Calculated properties

TiVGe (I4/mmm, tetragonal)
functional: OFR2
remark: doubtful: it includes the strain energy of another functional's geometry
formation energy from the elements: -0.6 eV/atom

Mg$_3$ZnAl$_3$Ge$_2$ (P-62m, hexagonal)
functional: DFT (PBEsol)
density of states within about 0.2 eV of the Fermi energy: 0.273 states/eV per atom

hexagonal WSi$_2$, +1.6% uniaxial deformation along [11-20], cell otherwise fixed
functional: N12
lowest zone-center optical phonon frequency (negative if imaginary): 133.9 cm⁻¹

MgCd$_5$S$_2$Te$_4$ (P3m1, trigonal), under 3 GPa pressure
functional: DFT (r2SCAN)
computed bandgap energy: 0.7 eV

Hf$_3$TaC$_2$N$_2$ (P4/mmm, tetragonal)
functional: hybrid DFT (HSE06)
density of states within about 0.2 eV of the Fermi energy: 0.236 states/eV per atom

MgZnO$_2$ (P-6m2, hexagonal), under 4.5 GPa pressure
functional: PET-OMat-S (machine-learned potential)
mean κ$_{lat}$ (T = 300 K): 29.72 W m-1 K-1
lattice thermal conductivity perpendicular to the c axis at 300 K: 23.39 W m-1 K-1
c-axis phonon thermal conductivity κ$_{ph}$ at T = 300 K: 42.37 W m-1 K-1
directionally averaged lattice thermal conductivity at 300 K without isotope scattering: 31.12 W m-1 K-1

MgYPd$_2$ (Fm-3m, cubic), same cell size and shape as MgYAu$_2$
functional: hybrid DFT (HSE06)
density of states within about 0.2 eV of the Fermi energy: 0.368 states/eV per atom
mean Fermi velocity ⟨v$_F$⟩: 9.492 10⁵ m/s

NaRuPb2O6 (R3)
functional: DFT (PBEsol)
net magnetic moment μ: 0.1 μ_B/atom

MgZnCdS$_3$ (P1, triclinic)
functional: hybrid DFT (HSE06)
formation energy from the elements: -1.1 eV/atom

Hg$_2$SnSiAs$_4$ (I-4, tetragonal)
functional: DFT (PBEsol)
lowest zone-center optical phonon frequency (negative if imaginary): 23.12 cm⁻¹

Zr$_2$HfN$_3$ (Immm, orthorhombic), same cell size and shape as Zr$_2$NbN$_3$
functional: HISS
computed bandgap energy: 0.0 eV

PbSn (R-3m, rhombohedral)
functional: hybrid DFT (HSE06)
V/N: 38 A^3/atom

GaCl (Cmcm, orthorhombic), +0.8% strain applied along the [001] axis
functional: rVV10
mean lateral strain ε$_{lat}$: -0.476 %

CaAgAsO$_4$ (I-4, tetragonal)
functional: DFT (r2SCAN)
remark: without LO-TO splitting
maximum zone-center phonon frequency (no LO-TO splitting): 816 cm⁻¹

gamma-Ge$_3$N$_4$ (Fd-3m, cubic), +3% strain applied along the [111] axis
functional: DFT (PBEsol)
low-frequency dielectric constant: 16
measured: Ge3N4 (amorphous): static permittivity 8 (film, vapor deposited, average over growth temperatures)

8H-ZnS
functional: DFT (r2SCAN)
V/N: 20 A^3/atom
measured: volume 19.71 Å³/atom (8-layer polytype, diffraction)

Be2Cd2STe3 (P-4m2), on the lattice of Be2Zn2STe3
functional: DFT (PBEsol)
remark: without LO-TO splitting
maximum zone-center phonon frequency (no LO-TO splitting): 518 cm⁻¹

Y$_4$GePTe$_2$ (P2/m, monoclinic)
functional: DFT (PBEsol)
formation energy from the elements: -1.5 eV/atom

FeNi$_2$Ag (R-3m, rhombohedral)
functional: DFT (r2SCAN)
net magnetic moment μ: 1.1 μ_B/atom

Cd$_2$Mg$_5$O$_7$ (R3m, rhombohedral)
functional: DFT (r2SCAN)
remark: without LO-TO splitting
maximum zone-center phonon frequency (no LO-TO splitting): 690 cm⁻¹

Pt$_3$S$_2$ (R32, rhombohedral)
functional: hybrid DFT (HSE06)
density of states within about 0.2 eV of the Fermi energy: 0.298 states/eV per atom
elastic stiffness constant C$_{11}$: 218.6 GPa
elastic stiffness constant C$_{12}$: 137.1 GPa
elastic stiffness constant C$_{13}$: 99.87 GPa
elastic stiffness constant C$_{33}$: 294.3 GPa
elastic stiffness constant C$_{44}$: -6.65 GPa

MgY$_2$Ag (Fm-3m, cubic)
functional: SCAN
density of states within about 0.2 eV of the Fermi energy: 0.871 states/eV per atom
mean Fermi velocity ⟨v$_F$⟩: 3.664 10⁵ m/s

RhRuAl$_2$ (Fm-3m, cubic)
functional: DFT (LDA)
formation energy from the elements: -0.9 eV/atom

InAl3Sb4 (Pmm2)
functional: SevenNet-l3i5 (machine-learned potential)
V/N: 32 A^3/atom

Hg$_3$ZnSTe$_3$ (R3m, rhombohedral)
functional: PET-OMAD-S (machine-learned potential)
remark: without LO-TO splitting
maximum zone-center phonon frequency (no LO-TO splitting): 270 cm⁻¹

AlNbO$_4$ (F-43m, cubic)
functional: PET-OMat-S (machine-learned potential)
V/N: 24 A^3/atom

CaIn2PbBr6 (R3)
functional: DFT (LDA)
remark: doubtful: it includes the strain energy of another functional's geometry
formation energy from the elements: -1.3 eV/atom

BaSn$_2$ (P6$_3$/mmc, hexagonal)
functional: TM
density of states within about 0.4 eV of the Fermi energy: 0.347 states/eV per atom

Ti2Cr (Cmcm), +2.4% uniaxial strain along [010]
functional: HISS
density of states within about 0.2 eV of the Fermi energy: 0.826 states/eV per atom
strain energy: 5.987 meV/atom
uniaxial tensile stress (negative in compression): 5.191 GPa

Na$_3$TaSe$_2$S$_2$ (Fmm2, orthorhombic)
functional: DFT (PBEsol)
formation energy from the elements: -1.0 eV/atom

Si$_4$S$_7$O (P1, triclinic)
functional: hybrid DFT (HSE06)
largest O–ligand distance in the first coordination shell: 1.648 Å

BePbSb$_2$ (I-42d, tetragonal), biaxially strained by +2% in the (100) plane
functional: DFT (r2SCAN)
V/N: 30 A^3/atom